First-principles data

Compound & Symmetry & Case & Theory & Atomic volume [Å³ per atom] & measured \\
\hline
Fe$_{7}$Ni$_{2}$ & P-3m1 & - & EAM (force field) & 12 & - \\
Ti$_{4}$O$_{5}$ & I4/m & +3% uniaxial strain along [001] & DFT (r2SCAN) & 10 & - \\
Al$_{2}$Sn$_{2}$O$_{7}$ & C2/c & - & SevenNet-l3i5 (machine-learned potential) & 13 & - \\
RbNiO$_{6}$I & P312 & at 1.5 GPa & hybrid DFT (HSE06) & 15 & - \\
AmBr$_{3}$ & P6$_{3}$/m & - & LDA+U & 27 & - \\
PS3F & Pc & - & r²SCAN+D3(BJ) & 22 & - \\
Bi$_{2}$RuTiO$_{6}$ & C2/m & at 16 GPa & DFT (r2SCAN) & 12 & - \\
ordered GaTe$_{0.25}$S$_{0.75}$ & C2/m & P1 order with 50% unlike pairs & rev-vdW-DF2 & 24 & - \\
CaO$_{6}$I$_{2}$ & C2/c & - & TM & 15 & CaO6I2 (P21/c): volume 15.66 Å³/atom (diffraction) \\
Co$_{3}$Ni$_{4}$ & I4/mmm & at 6 GPa & PET-OMat-S (machine-learned potential) & 10 & - \\
SrTe$_{3}$ & P-42$_{1}$m & - & MACE-MPA-0 (machine-learned potential) & 35 & - \\
BaPdMnGa & R3m & - & DFT (PBEsol) & 24 & - \\